First-principles data

BLYP predicts that gadolinium orthoaluminate perovskite (remark: in its own antiferromagnetic order) has a net moment of 0.00 μB/atom.
GGA-PBE predicts that Li4GeS4 (Pnma) has a lattice constant a of 14.121 Å, a lattice constant b of 7.789 Å and a lattice constant c of 6.210 Å. As measured, it has a = 14.034, b = 7.755, c = 6.15 Å (diffraction, on the paper's own axes).
HSE predicts that PbBiO₂Cl (Cmcm) has an energy of formation of -1.24 eV/atom.
B3LYP gives orthorhombic samarium monoaluminate an energy of formation of -3.59 eV/atom. In the lab, it shows a formation enthalpy of -1790 kJ/mol (perovskite, 298 K).
BEEF-vdW predicts that antifluorite dilithium telluride (Fm-3m) has a calculated least direct gap of 3.29 eV.
r²SCANh gives orthorhombic neodymium ferrite (remark: in its own antiferromagnetic order; 4f moments left out) a net moment of 0.00 μB/atom.
MS2 predicts that BiPS4 (Ibca) has a volume of 24.5 Å³/atom. In experiments on BiPS4 (Ibca), the volume is 24.13 Å³/atom (diffraction).
RPBE gives C15 LuRh₂ (Fd-3m) a lattice constant a of 7.533 Å. Measurements on it find a = 7.404 Å (C15).
PBE+D3 predicts that Ca2InNbO6 (P21/c) has an electronic permittivity of 4.79.
revPBE+D3 gives TlTaS3 (Pnma) a calculated band gap of 0.18 eV. In experiments on it, the optical gap is 0.78 eV (at an unstated temperature).
r²SCAN+D4 predicts that K₂Mo₃O₁₀ (dipotassium trimolybdate) (C2/c) has an energy of formation of -2.22 eV/atom.
rVV10 gives IrO₂ (iridium(IV) oxide) (P4₂/mnm) a net moment of 0.00 μB/atom.